First-principles data

Task: estimate the PBE0-1/3 result for LaO₈Ta₂Y (C2, No. 5).
Answer: bulk modulus 156 GPa

Task: estimate the HSE06 result for As₂Ba₂OSr₂ (I4/mmm, No. 139) (in the Ba₂Ca₂As₂O lattice).
Answer: computed smallest direct gap 0.933 eV

Task: estimate the PBEsol result for CrNb₃ (Immm, No. 71).
Answer: transverse speed of sound in a polycrystal 1.642 km/s and elastic Debye temperature 221.0 K

Q: What does PBEsol give for MgO (P3m1, No. 156) (under +1.2% shear between [1-100] and [11-20])?
A: The lowest optical phonon at the zone centre (negative if imaginary) is 82.59 cm⁻¹, the mean electronic relative permittivity is 3.081 and the long-wavelength refractive index (mean over directions) is 1.755.
Experiment gives unstrained MgO (Fm-3m) a refractive index of 1.7 (approximate). Experiment gives unstrained MgO (NaCl type, Fm-3m) an electronic permittivity of 3.

Task: estimate the HSE12s result for AlNi (Pmmn, No. 59).
Answer: volume 12 Å³ per atom
Measurements on AlNi (Pm-3m) find a volume of 11.96 Å³/atom (diffraction).

Task: estimate the optB86b-vdW result for AsLaNRu (P4/nmm, No. 129).
Answer: formation energy -0.9 eV per atom

Q: What does HSE06 give for In₃S₆Sc₂Y (C2/m, No. 12)?
A: The computed band gap is 1.1 eV.

Q: What does MS-B86bl give for BaBiMg₂Sb (P3m1, No. 156)?
A: The volume is 34 Å³ per atom.

Q: What does PBEsol give for FPrSe (P4/nmm, No. 129)?
A: The shear modulus (Hill average) is 44.21 GPa, the Young's modulus (Hill average) is 113.6 GPa, the elastic constant C11 is 140.0 GPa, the elastic constant C12 is 59.30 GPa, the elastic constant C13 is 67.12 GPa and the elastic constant C33 is 124.0 GPa.

Task: estimate the GFN1-xTB (tight binding) result for Ge₃Si₈Sn (P3m1, No. 156).
Answer: shear modulus (Hill average) 35.01 GPa, Young's modulus (Hill average) 91.02 GPa, elastic constant C11 124.1 GPa, elastic constant C12 51.18 GPa, elastic constant C13 46.82 GPa and elastic constant C33 145.2 GPa

Q: What does PBEsol give for Cl₆K₂PbSn (R3, No. 146) (remark: without LO-TO splitting)?
A: The highest zone-center phonon frequency is 232 cm⁻¹.

Task: estimate the r²SCAN result for chalcopyrite AgInTe₂.
Answer: volume 34 Å³ per atom
When it is measured, the volume is 33.02 Å³/atom (diffraction).

Q: What does r²SCAN give for Ti4RuAg (P4/mmm)?
A: The formation energy is -0.3 eV per atom.

Task: estimate the r²SCAN result for Cs2TeCl4IBr (I4mm).
Answer: mean electronic relative permittivity 3.503, long-wavelength refractive index (mean over directions) 1.872 and birefringence (extraordinary less ordinary index) 0.167

Task: estimate the LDA result for rhombohedral graphite (C) (R-3m) (+2.25% shear strain between [1-100] and [11-20]) (remark: without LO-TO splitting).
Answer: highest zone-center phonon frequency 1603 cm⁻¹
In the lab, unstrained C (diamond, Fd-3m) shows a highest zone-centre phonon of 1332 cm⁻¹ (single crystal, Raman).

Task: estimate the AM05 result for Mg₂Te₃Zn (P-3m1, No. 164).
Answer: volume 25 Å³ per atom

Task: estimate the HISS result for TmBi2O4Br (P4/mmm) (+0.75% biaxial strain in the (001) plane).
Answer: largest spin moment on one atom 1.978 μB

Task: estimate the SCAN result for Au₄LiY (R3m, No. 160).
Answer: computed band gap 0.0 eV

Q: What does rev-vdW-DF2 give for Co₃Fe₂Ge (P-3m1, No. 164) (-3% [0001] uniaxial strain)?
A: The density of states within about 0.2 eV of the Fermi level is 0.921 states/eV per atom, the spin polarisation near the Fermi level is -59.94 % and the largest spin moment on one atom is 2.737 μB.

Q: What does HSE06+D3(BJ) give for ReMo3Se8 (P-6m2)?
A: The lowest optical phonon at the zone centre (negative if imaginary) is 24.20 cm⁻¹.

Task: estimate the DD-r2SCANH result for Mg2BrI3 (Pm) (-3% uniaxial strain along [010]).
Answer: computed smallest direct gap 5.698 eV

Q: What does r²SCAN give for YPt2Ag (I4/mmm)?
A: The volume is 18 Å³ per atom.

Q: What does mBJ give for BBa₃O₃Sb (P6₃/mmc, No. 194)?
A: The computed smallest direct gap is 2.567 eV.

Q: What does LDA give for Br₄K₂RbTl (P2/m, No. 10)?
A: The computed band gap is 3.5 eV.

Q: What does PET-OMat-S (machine-learned potential) give for GePRu₂Sr (I4mm, No. 107) (remark: without LO-TO splitting)?
A: The highest zone-center phonon frequency is 353 cm⁻¹.

Q: What does GW (G₀W₀@r2SCAN) give for As₂CaGa₂O₇ (R32, No. 155)?
A: The computed smallest direct gap is 6.450 eV.

Q: What does PBEsol give for Be₂PbSb₄Sn (I-4, No. 82)?
A: The formation energy is 0.1 eV per atom.

Task: estimate the OFR2 result for tetragonal GeP.
Answer: volume 18 Å³ per atom
Measurements on GeP (C2/m) find a volume of 20.75 Å³/atom (90 K, diffraction).

Q: What does MACE-MPA-0 (machine-learned potential) give for Si₂V (Fddd, No. 70) (in the TiSi₂ lattice) (remark: without LO-TO splitting)?
A: The highest zone-center phonon frequency is 310 cm⁻¹.

Task: estimate the PBEsol result for RuCu5 (R32).
Answer: lowest optical phonon at the zone centre (negative if imaginary) 106.6 cm⁻¹, resistivity from phonons at 300 K (in the basal plane) 19.46 μΩ cm, resistivity from phonons at 300 K (along c) 27.10 μΩ cm, electron-phonon coupling constant λ 0.164 and electrons' mean free path at 300 K 6.948 nm

Q: What does r²SCAN give for CaO₈TeZr₂ (Cmmm, No. 65)?
A: The volume is 13 Å³ per atom.

Q: What does AM05 give for Cs2HfCl4Br2 (I4/mmm) (remark: doubtful)?
A: The hole mass (harmonic mean over directions) is 1.575 m_e.